DFT results

Crystal, Symmetry, Case, Functional, Remark, Result, experiment
ZrSSe, -, "sheet, +2% biaxial strain in its plane", GGA-PBE, doubtful, ionization energy 5.98 eV, -
InGa₂Bi₃, I4̄m2, +3% biaxial strain in the (001) plane, PBEsol+D3(BJ), -, N(E) within ~0.2 eV of EF 0.148 states/eV per atom, -
TaPb₂CGe₂, P3m1, at 1.5 GPa, GGA-PBEsol, -, calculated energy gap 0.00 eV, -
K₄CdAs₂, R3̄m, -, PET-MAD-S 1.6+D3(BJ) (machine-learned potential), -, lowest ω_opt(Γ) (< 0 if imaginary) 35.53 cm^-1, -
CdAs, Pbca, +0.8% biaxial strain in the (001) plane, PET-OMAD-S (machine-learned potential), -, energy relative to the unstrained structure 0.786 meV atom⁻¹; mean in-plane normal stress in the tension-positive convention 0.705 GPa, -
Ge₂O₃, P2₁/c, -, r²SCAN, -, atomic volume 11.0 A^3/atom, -
Heusler TiFe₂Sn, -, -, CHGNet 0.3.0 (machine-learned potential), -, atomic volume 13.8 A^3/atom, volume 13.96 Å³/atom (diffraction)
PbSrRu₂O₆, Amm2, on the lattice of BaSrRu2O6, DFT-LDA, -, N(E) within ~0.2 eV of EF 0.637 states/eV per atom, -
ThCr2Si2-type BaNi₂As₂, -, at 3 GPa, PET-OMat-S (machine-learned potential), -, atomic volume 19.4 A^3/atom, -
CuO, -, "2D sheet, on the lattice of SnO", GGA-PBEsol, -, average nearest-neighbour interatomic distance 1.910 Å; average Cu-site bond length (4 nearest neighbors) 1.910 Å, -
K₃NbO₈, I4̄2m, -, GGA-PBEsol, -, lowest ω_opt(Γ) (< 0 if imaginary) 27.13 cm^-1; mean high-frequency relative permittivity 2.810; polarization-averaged long-wavelength refractive index 1.676; double refraction (ne − no) -0.004, -
Ba₂AlSbO₆, P4/mmm, -, GGA-PBEsol, doubtful, harmonic average of the effective mass of holes over crystal directions 1.360 m_e, -
GaSbSe₃, -, "2D sheet, +2% biaxial strain in its plane", PET-OMAD-S (machine-learned potential), -, energy relative to the unstrained structure 6.409 meV atom⁻¹; avg. in-plane σ2D (tension > 0) 2.399 N/m, -
HfSi₅C₅Sn, P3m1, at 10 GPa, GGA-PBEsol, -, ΔV/V -5.286 %, -
Hf2ZrO6, P-3m1, -, PET-MAD-S 1.6 (machine-learned potential), -, atomic volume 10.8 A^3/atom, -
ZnFeNiO₄, Imma, -1% biaxial strain in the (100) plane, GGA-PBE, -, longest Ni–X distance (X = first-shell neighbor) 2.076 Å; ε⊥ (normal to the (100) plane) 0.947 %, -
MgPbO₂, -, "2D sheet, -3% biaxial strain in its plane", PBE+D3, doubtful, EA 0.86 eV, -
NiZnSe₂, R3̄m, -0.8% biaxial strain in the (0001) plane, GGA-PBEsol, -, N(E) within ~0.2 eV of EF 0.564 states/eV per atom; mean Fermi speed 5.417 10⁵ m/s; energy relative to the unstrained structure 0.867 meV atom⁻¹; mean in-plane normal stress in the tension-positive convention -1.165 GPa, -
Al₃GaO₆, Cm, -4.5% biaxial strain in the (010) plane, GGA-PBEsol, doubtful, harmonic average of the effective mass of holes over crystal directions 4.451 m_e, -
TaNbN₂, P6̄m2, -, GGA-PBEsol, -, ΔHf -1.37 eV per atom, -
Ga₇P₂As₅, R3m, -, GGA-PBEsol, -, electron effective mass m* 0.05 m_e, -
Hf2CrN3, P-3m1, +3% biaxial strain in the (0001) plane, PBE+rVV10L, -, N(E) within ~0.2 eV of EF 0.343 states/eV per atom; degree of spin polarisation around EF -28.63 %; maximum atom-resolved spin moment 1.687 Bohr magnetons; energy relative to the unstrained structure 26.03 meV atom⁻¹; mean in-plane normal stress in the tension-positive convention 12.60 GPa, -
CoCl₂, -, "2D sheet, +1.5% uniaxial strain along a shortest lattice vector, other dimensions held", r²SCAN, -, "maximum atom-resolved spin moment 2.632 Bohr magnetons; energy relative to the unstrained structure 0.827 meV atom⁻¹; in-plane uniaxial stress (+ tensile, − compressive) 0.629 N/m", -
MoTa₂VO₈, Cm, -1% biaxial strain in the (001) plane, PET-OMat-S (machine-learned potential), -, energy relative to the unstrained structure 2.712 meV atom⁻¹; mean in-plane normal stress in the tension-positive convention -3.178 GPa, -